Computed values

AlCo3Ge2 in P6/mmm | PBEsol+DMFT | largest screened d-shell local moment in the paramagnetic phase 0.207 μ_B | instantaneous d-shell moment (maximum over sites) 1.369 μ_B | quasiparticle mass enhancement factor m*/m_b 1.405
Fr2MoOI5 in I4mm | r2SCANh (remark: not the ground state) | magnetic moment 0.1 μB per atom
K2PtCl6-type Rb2TiCl6 | r²SCAN | cell volume per atom 28 Å³ per atom [measured: volume = 27.13 Å³/atom (diffraction)]
Nb4MoN5 in Amm2 | r²SCAN | electronic DOS in a window of about ±0.2 eV centered on the Fermi energy 0.273 states/eV per atom
Ba3Au2Zn2As4 in P-3m1 | r²SCAN | calculated electronic band gap 0.0 eV
WCo3In2 in P4/mmm | HSE | c33 265.6 GPa | c44 103.8 GPa | Poisson's ratio (Hill) 0.285 | longitudinal sound speed in the polycrystalline material 5.047 km/s | transverse sound velocity v_t of the polycrystalline aggregate 2.768 km/s | Debye temperature (elastic) 382.0 K
ZnIn4As4S in R3m | GGA-PBEsol | lowest zone-center optical phonon frequency (negative if imaginary) 30.73 cm^-1
MoTiSe4 in P-6m2 | rVV10 | calculated electronic band gap 0.0 eV
NaAg2InCl6 in R3, -4.5% biaxial strain in the (0001) plane | MACE-MPA-0 (machine-learned potential) | strain energy per atom 13.39 meV/atom | mean in-plane normal stress in the tension-positive convention -1.819 GPa
Li3ClI2 in Imm2 | r²SCAN | cell parameter a 4.340 Å | lattice constant b 13.07 Å | c-axis length 5.991 Å | mass per unit volume 3.031 g/cm3 | avg. NN distance r_NN 2.515 Å | I–neighbour distance averaged over the 4 closest atoms 2.766 Å
Ni2MnCu in C2/c | PBEsol+SOC (remark: not the ground state) | electronic DOS in a window of about ±0.4 eV centered on the Fermi energy 0.995 states/eV per atom | max. atomic spin moment m_s 3.328 μ_B | maximum absolute m_orb over all atomic sites 0.042 μ_B
Al4AsSb3 in P-4m2, ε_[100] = -1%, uniaxial | TPSS | calculated electronic band gap 1.0 eV
CaZn3O4 in Pm-3m | GW (G0W0@PBE) | calculated electronic band gap 1.6 eV
In4Te3 in R-3m, lattice fixed to that of Bi4Te3 | PET-OMAD-S (machine-learned potential) (remark: without LO-TO splitting) | highest Γ-point phonon frequency 107 cm^-1
Ni2AgSb in Fm-3m | DFT-LDA | formation energy 0.0 eV per atom
MnSnNi10 in C2/m | SOGGA | electronic DOS in a window of about ±0.4 eV centered on the Fermi energy 1.244 states/eV per atom | DOS spin polarization near E_F -24.77 % | max. atomic spin moment m_s 3.164 μ_B